First-principles data

We ran LDA on an AgAuMg₂(110) slab (Fm-3m, cubic) (d_slab = 11.5 Å) and found that its calculated bandgap is 0.00 eV.
We ran r²SCAN+rVV10 on a RhLiRbF₆(11-20) slab (P312, trigonal) (d_slab = 10.5 Å) and found that its EA is 6.84 eV.
We ran PBEsol on a neutral Au vacancy in MgAuSb (I-4m2) (under -2% of biaxial strain in the (001) plane, 24-atom cell) and found that its mean density of states in a window of roughly ±0.4 eV centred on E_F is 0.160 states/eV per atom.
We ran LDA on a two-dimensional structure of Zr₃Se₄Te₂ (C2/m, monoclinic) (layer number N = 1) (remark: doubtful: it includes the strain energy of another functional's geometry) and found that its formation energy from the elements is -1.16 eV atom⁻¹.
We ran HISS on ZrSc₃N₄ (Cmmm, orthorhombic) and found that its mean density of states in a window of roughly ±0.4 eV centred on E_F is 0.128 states/eV per atom.
We ran HISS on CV₂ (P-3m1, trigonal) and found that its mean density of states in a window of roughly ±0.4 eV centred on E_F is 0.303 states/eV per atom.
When VRhAs (Pnma) is calculated with PBEsol, the volume is 14.0 Å^3/atom.
We ran LDA on a neutral sodium vacancy (V_Na) (13-fold site) in GaNa₅Ge₂ (P2₁/m, monoclinic) (cell size N_atoms = 32) and found that its calculated energy of the lowest unoccupied state relative to the highest occupied state is 0.000 eV.
We ran r2SCAN on AlTa₂C MAX phase (P6₃/mmc, hexagonal) and found that its lattice parameter a is 3.076 angstrom and its lattice constant c is 13.93 angstrom. In the lab, it shows a = 3.075, c = 13.83 Å.
When antimony at the silicon position (Sb_Si) in andalusite (Al₂SiO₅) (on 1 of 4 sublattice sites) is calculated with AM05, the net spin magnetic moment per cell is 1 μ_B.
We ran r2SCAN on Pt10PbGeP2 (I4/mmm) and found that its formation energy from the elements is -0.27 eV atom⁻¹.
We ran r2SCAN on a (11-20) slab of CsIBr₂ (cesium dibromoiodide) (R-3m, rhombohedral) (d_slab = 6.4 Å) and found that its surface energy per unit area is 0.07 J/m².
We ran r²SCAN+rVV10 on CoCu8 (I4/mmm) (remark: doubtful: it includes the strain energy of another functional's geometry) and found that its formation energy from the elements is 0.06 eV atom⁻¹.
We ran rVV10 on BiSb₂GaSe₆ (Cm, monoclinic) (remark: without LO-TO splitting) and found that its ω_max(Γ) is 202 1/cm.
When VMo₃S₆Se₂ (P-6m2, hexagonal) is calculated with rVV10 (remark: doubtful: the moment doesn't fit the electron count, so bands are partly filled on this k-mesh), the mean density of states in a window of roughly ±0.4 eV centred on E_F is 0.127 states/eV per atom, the DOS spin polarization near E_F is -10.28 % and the maximum spin magnetic moment on a single atom is 0.881 μ_B.
We ran HSE06 on InGa3As4 (I-42m) and found that its calculated largest spacing between adjacent energy levels near the Fermi level is 0.972 eV and its calculated energy of the lowest unoccupied state relative to the highest occupied state is 0.972 eV. Experiment gives In0.25Ga0.75As (alloy, F-43m) a band gap of 1.18 eV (film, strained on GaAs, optical measurement).
We ran PBEsol on K2PbSn2Se4 (C2/m) and found that its formation energy from the elements is -0.70 eV atom⁻¹.
We ran LDA on Mg substituting for Al in Sc2InAlN4 (Cmmm) (1 in 6) (remark: doubtful: it includes the strain energy of another functional's geometry) and found that its energy of substitution is 1.34 eV.
We ran vdW-DF-cx on a ScY₄Se₄(110) slab (I4/m, tetragonal) (d_slab = 12.3 Å) (remark: doubtful: it includes the strain energy of another functional's geometry) and found that its surface energy per unit area is 0.99 J/m².
We ran r2SCAN on the (010) surface of Be2ZnTe3 (Cc) (12.2 Å film) and found that its EA is 3.19 eV.
We ran r2SCAN on mercury at the gold position (Hg_Au) (site 2 of 3) in CuAu₃ (C2/m, monoclinic) (on 1 of 24 sublattice sites) and found that its energy of substitution is 0.35 eV.
When Ta₂YLaO₈ (C2, monoclinic) is calculated with r2SCAN, the formation energy from the elements is -3.57 eV atom⁻¹.
We ran PET-OMat-S (machine-learned potential) on selenium at the tellurium position (Se_Te) in 1T-palladium ditelluride (on 1 of 36 sublattice sites) and found that its energy of substitution is 0.15 eV.
When a neutral calcium vacancy (V_Ca) in Y₂Mg₆Ca (P-31m, trigonal) (cell size N_atoms = 54) is calculated with PBEsol, the mean density of states in a window of roughly ±0.4 eV centred on E_F is 0.815 states/eV per atom.